formula	symmetry	theory	remark	result	experimental value
Cs6OTe	P21/m, monoclinic	r2SCAN+rVV10	the magnetic order is undecided	maximum magnetic moment on an individual atom 0.02 μ_B; saturation magnetization 0.02 T; abs(P(EF)) 52 %	-
Ca4Zr3W4C8	C2/m, monoclinic	r²SCAN	the magnetic order is undecided	maximum magnetic moment on an individual atom 0.13 μ_B; saturation magnetization 0.09 T; abs(P(EF)) 10 %	-
InCrS2	P2/c, monoclinic	r²SCAN	-	maximum magnetic moment on an individual atom 2.64 μ_B; saturation magnetization 0.00 T; abs(P(EF)) 0.00 %; magnetic energy difference ΔE = E_other − EFM (lowest-energy other order) -8 meV per magnetic atom	-
ThRu3	P63/mmc, hexagonal	r²SCAN	the magnetic order is undecided	maximum magnetic moment on an individual atom 0.18 μ_B; saturation magnetization 0.10 T; abs(P(EF)) 10 %; magnetic energy difference ΔE = E_other − EFM (lowest-energy other order) 1 meV per magnetic atom	-
europium(II) metaborate (EuB2O4)	C2/c, monoclinic	r²SCAN	the magnetic order is undecided	maximum magnetic moment on an individual atom 6.72 μ_B; saturation magnetization 1.02 T; magnetic energy difference ΔE = E_other − EFM (lowest-energy other order) 0.0 meV per magnetic atom	-
lanthanum monoxide (LaO)	P4/nmm, tetragonal	r²SCAN	the magnetic order is undecided	maximum magnetic moment on an individual atom 0.11 μ_B; saturation magnetization 0.03 T; abs(P(EF)) 1 %	-
NbPdBe7	R-3m, rhombohedral	r2SCAN+rVV10	the magnetic order is undecided	maximum magnetic moment on an individual atom 0.12 μ_B; saturation magnetization 0.03 T; abs(P(EF)) 7 %; magnetic energy difference ΔE = E_other − EFM (lowest-energy other order) 1 meV per magnetic atom	-
TiVN2	R-3m	r²SCAN	-	maximum magnetic moment on an individual atom 1.40 μ_B; saturation magnetization 0.00 T; abs(P(EF)) 0.00 %; magnetic energy difference ΔE = E_other − EFM (lowest-energy other order) -197 meV per magnetic atom	-
MnAl2B	Pmmm	r²SCAN	-	maximum magnetic moment on an individual atom 1.22 μ_B; saturation magnetization 0.00 T; abs(P(EF)) 0.00 %; magnetic energy difference ΔE = E_other − EFM (lowest-energy other order) -43 meV per magnetic atom	-
SrLaRu2O6	Pmn21, orthorhombic	r²SCAN	-	maximum magnetic moment on an individual atom 0.88 μ_B; saturation magnetization 0.28 T; abs(P(EF)) 100 %; magnetic energy difference ΔE = E_other − EFM (lowest-energy other order) 41 meV per magnetic atom	-
Cu3Ge2Ta2O12	Pn-3, cubic	r2SCAN+U	the magnetic order is undecided	maximum magnetic moment on an individual atom 0.70 μ_B; saturation magnetization 0.00 T; magnetic energy difference ΔE = E_other − EFM (lowest-energy other order) 0.0 meV per magnetic atom	-
CoNiGeAs	Pmn21	r²SCAN	-	maximum magnetic moment on an individual atom 0.55 μ_B; saturation magnetization 0.14 T; abs(P(EF)) 33 %; magnetic energy difference ΔE = E_other − EFM (lowest-energy other order) 13 meV per magnetic atom	-
La3SnSb4S12	P1, triclinic	r2SCAN+rVV10	the magnetic order is undecided	maximum magnetic moment on an individual atom 0.15 μ_B; saturation magnetization 0.02 T	-
Sc2Mn3Ge	Ama2	r²SCAN	-	maximum magnetic moment on an individual atom 3.48 μ_B; saturation magnetization 0.00 T; abs(P(EF)) 0.00 %; magnetic energy difference ΔE = E_other − EFM (lowest-energy other order) -68 meV per magnetic atom	-
Al23Ge6RuO48	Pm, monoclinic	r²SCAN	the magnetic order is undecided	maximum magnetic moment on an individual atom 2.67 μ_B; saturation magnetization 0.07 T; magnetic energy difference ΔE = E_other − EFM (lowest-energy other order) 0.0 meV per magnetic atom	-
MoHg7SbP12	P-3, trigonal	r2SCAN+rVV10	-	maximum magnetic moment on an individual atom 1.80 μ_B; saturation magnetization 0.00 T; magnetic energy difference ΔE = E_other − EFM (lowest-energy other order) -5 meV per magnetic atom	-
PtMoN2	P-6m2, hexagonal	r²SCAN	the magnetic order is undecided	maximum magnetic moment on an individual atom 0.15 μ_B; saturation magnetization 0.10 T; abs(P(EF)) 27 %; magnetic energy difference ΔE = E_other − EFM (lowest-energy other order) 4 meV per magnetic atom	-
Ni11Fe2O14	P-1, triclinic	r2SCAN+U	-	maximum magnetic moment on an individual atom 3.95 μ_B; saturation magnetization 0.36 T; magnetic energy difference ΔE = E_other − EFM (lowest-energy other order) -106 meV per magnetic atom	-
GdHf3Ti7PO24	P1, triclinic	r²SCAN	the magnetic order is undecided	maximum magnetic moment on an individual atom 6.84 μ_B; saturation magnetization 0.20 T	-
Tm2V2O7	P-1, triclinic	r2SCAN+U	4f moments left out; the magnetic order is undecided	maximum magnetic moment on an individual atom 1.24 μ_B; saturation magnetization 0.15 T; magnetic energy difference ΔE = E_other − EFM (lowest-energy other order) 1 meV per magnetic atom	-
Sr3CuO2(O2)2	P21/c, monoclinic	r2SCAN+U	-	maximum magnetic moment on an individual atom 0.57 μ_B; saturation magnetization 0.00 T; magnetic energy difference ΔE = E_other − EFM (lowest-energy other order) -155 meV per magnetic atom	-
Ba2Gd7Sb5Te4	I4/mmm	r²SCAN	-	maximum magnetic moment on an individual atom 7.09 μ_B; saturation magnetization 0.00 T; abs(P(EF)) 0.00 %; magnetic energy difference ΔE = E_other − EFM (lowest-energy other order) -14 meV per magnetic atom	-
NiIrAs2Se2	Pc, monoclinic	r²SCAN	-	maximum magnetic moment on an individual atom 0.70 μ_B; saturation magnetization 0.00 T; abs(P(EF)) 0.00 %; magnetic energy difference ΔE = E_other − EFM (lowest-energy other order) -48 meV per magnetic atom	-
Pd33Se4	Amm2, orthorhombic	r2SCAN+rVV10	the magnetic order is undecided	maximum magnetic moment on an individual atom 0.45 μ_B; saturation magnetization 0.16 T; abs(P(EF)) 55 %; magnetic energy difference ΔE = E_other − EFM (lowest-energy other order) 0.0 meV per magnetic atom	-
NiAs2O6	P-31m, trigonal	r²SCAN	-	maximum magnetic moment on an individual atom 1.71 μ_B; saturation magnetization 0.00 T; magnetic energy difference ΔE = E_other − EFM (lowest-energy other order) -11 meV per magnetic atom	ordered moment 2.11 μB (for Ni, neutron powder diffraction)
GdLu7Mo11O44(SO4)	P1	r²SCAN	the magnetic order is undecided	maximum magnetic moment on an individual atom 6.85 μ_B; saturation magnetization 0.06 T; magnetic energy difference ΔE = E_other − EFM (lowest-energy other order) 0.0 meV per magnetic atom	-
Rb3Mo2O8	C2/m, monoclinic	r2SCAN+U	the magnetic order is undecided	maximum magnetic moment on an individual atom 0.42 μ_B; saturation magnetization 0.05 T; magnetic energy difference ΔE = E_other − EFM (lowest-energy other order) 0.0 meV per magnetic atom	-
Sc9Co4Ga2Si	P4/mmm, tetragonal	r²SCAN	the magnetic order is undecided	maximum magnetic moment on an individual atom 1.42 μ_B; saturation magnetization 0.00 T; abs(P(EF)) 0.00 %; magnetic energy difference ΔE = E_other − EFM (lowest-energy other order) -2 meV per magnetic atom	-
LiGdCu8Sb6F48	Fm-3m, cubic	r²SCAN	the magnetic order is undecided	maximum magnetic moment on an individual atom 6.86 μ_B; saturation magnetization 0.14 T; magnetic energy difference ΔE = E_other − EFM (lowest-energy other order) 0.0 meV per magnetic atom	-
Ti4W6O25	Cmcm, orthorhombic	r²SCAN	-	maximum magnetic moment on an individual atom 0.37 μ_B; saturation magnetization 0.00 T; magnetic energy difference ΔE = E_other − EFM (lowest-energy other order) -8 meV per magnetic atom	-
La2BC	P42/m, tetragonal	r²SCAN	the magnetic order is undecided	maximum magnetic moment on an individual atom 0.01 μ_B; saturation magnetization 0.02 T; abs(P(EF)) 15 %	-
Co3Pt4	R-3m, rhombohedral	r²SCAN	-	maximum magnetic moment on an individual atom 2.14 μ_B; saturation magnetization 0.00 T; abs(P(EF)) 0.00 %; magnetic energy difference ΔE = E_other − EFM (lowest-energy other order) -7 meV per magnetic atom	-